First-principles data

Compound  Symmetry  System  Theory  Remark  Result  measured
SnSi5Ge6  Pmm2, no. 25  neutral Si vacancy defect (site 3 of 3), 24-atom cell  DFT (PBE)  doubtful  total spin magnetic moment of the cell 0.237 μB; largest local magnetic moment (spin contribution) 0.025 μB  -
ordered NbAs0.5P0.5  Imm2, no. 44  (0 1 0)-oriented surface, 6.8 Å film  PET-OMat-S (machine-learned potential)  -  γ_surf 2.3 J/m2  -
Cu2CoSnS4  I-42m  neutral Sn vacancy, 32-atom cell, from the pure elements  DFT (r2SCAN)  doubtful: it includes the strain energy of another functional's geometry  defect formation enthalpy ΔH_f 2.9 eV  -
RuNiSi2  -  (110) thin film, about 8 Å thick, with V for the outermost Ru  r2SCAN+rVV10  -  magnetization M 0.2 μ_B/atom  -
TlInHfZrO6  Cm, no. 8  -  DFT (PBEsol)  -  ΔE_f -2.3 eV atom⁻¹  -
alpha-Si3N4  P31c  C substituting for N (site 1 of 4), 1 in 16  HSE06@PBE  -  calculated maximum bandgap in the neighbourhood of the Fermi energy 3.521 eV; calculated HOMO-LUMO gap 2.328 eV; total spin magnetic moment of the cell 1 μB; largest local magnetic moment (spin contribution) 0.228 μB  undoped Si3N4 (P31c): optical gap 5.6 eV (powder, diffuse reflectance edge)
Bi2GaSbS6  -  two-dimensional crystal  DFT (PBEsol)  doubtful  ionization potential 5.9 eV  -
CoIrCl6  -  Ir-site Mo in a sheet, 1 in 4  hybrid DFT (HSE06)  -  calculated maximum bandgap in the neighbourhood of the Fermi energy 1.878 eV; calculated HOMO-LUMO gap 1.878 eV; total spin magnetic moment of the cell 3 μB; largest local magnetic moment (spin contribution) 2.001 μB  -
Nb2MoCN2  P-6m2, no. 187  (11-20)-oriented surface, 4.4 Å film  DFT (PBE)  -  ⟨d_NN⟩ 2.088 Å; distance between the top and bottom atomic planes of the slab 2.853 Å; shortest interatomic contact 2.010 Å  -
HfZrTiN3  Imm2, no. 44  -  PET-OMat-S (machine-learned potential)  without LO-TO splitting  ω_max(Γ) 554 1/cm  -
SiO2  Ima2, no. 46  neutral O vacancy defect (site 3 of 3), 36-atom cell, O-rich  DFT (PBEsol)  -  defect formation enthalpy ΔH_f 5.4 eV  -
hcp Zn  P63/mmc  (10-10) surface, 11.4 Å film  PET-OMat-S (machine-learned potential)  -  γ_surf 0.5 J/m2  Zn (P63/mmc): mean surface energy 0.83 J/m² (solid at melting point)
ordered SnS1.5Te0.5  R-3m, no. 166  -  MACE-MPA-0+D3(BJ) (machine-learned potential)  -  compression modulus 42 GPa  -
3R-MoS2  -  two-dimensional crystal, 4 layers  HSE06@PBE  doubtful  electron affinity (EA) 3.8 eV  MoS2 (P63/mmc): electron affinity 4 eV
4H-SnS2  -  -  TPSS  -  calculated minimum direct band gap 1.529 eV  SnS2 (CdI2 type (C6), P-3m1): smallest direct gap 2.88 eV (direct transition, optical absorption)
NbWS2Se2  Cm  sheet, 2 layers  DFT (PBEsol)  doubtful  electron work function 5.5 eV  -
ordered MoS1.5Te0.5  P3m1, no. 156  neutral Mo antisite on the Te site, 24-atom cell  HSEsol  -  largest local magnetic moment (spin contribution) 1.779 μB  -
rock-salt RbH  Fm-3m  neutral Cu interstitial, 32-atom cell, H-rich  DFT (r2SCAN)  -  defect formation enthalpy ΔH_f 2.1 eV  -
CdMnSSe  R3m, no. 160  (11-20)-oriented surface, 7.6 Å film  DFT (PBEsol)  not the ground state  electron work function 4.5 eV  -
Nb3BC  Pmc2_1, no. 26  -  DFT (r2SCAN)  -  atomic volume 12 A^3/atom  -
TiPS3  R-3, no. 148  two-dimensional crystal, 2 layers  DFT (r2SCAN)  doubtful  magnetization M 0.2 μ_B/atom  -
B2 PdMn  Pm-3m  -  WC  -  calculated E_gap 0.0 eV  PdMn (P4/mmm): band gap 0 eV (metallic, no gap)
AgInTe2  R3m, no. 160  (11-20)-oriented surface, 4.7 Å film  PET-OMat-S (machine-learned potential)  -  γ_surf 0.1 J/m2  -
wurtzite ZnS  P63mc  -  DFT (r2SCAN)  -  ΔE_f -1.0 eV atom⁻¹  ZnS (zincblende, F-43m): formation enthalpy -206 kJ/mol, or -1.068 eV/atom (298.15 K)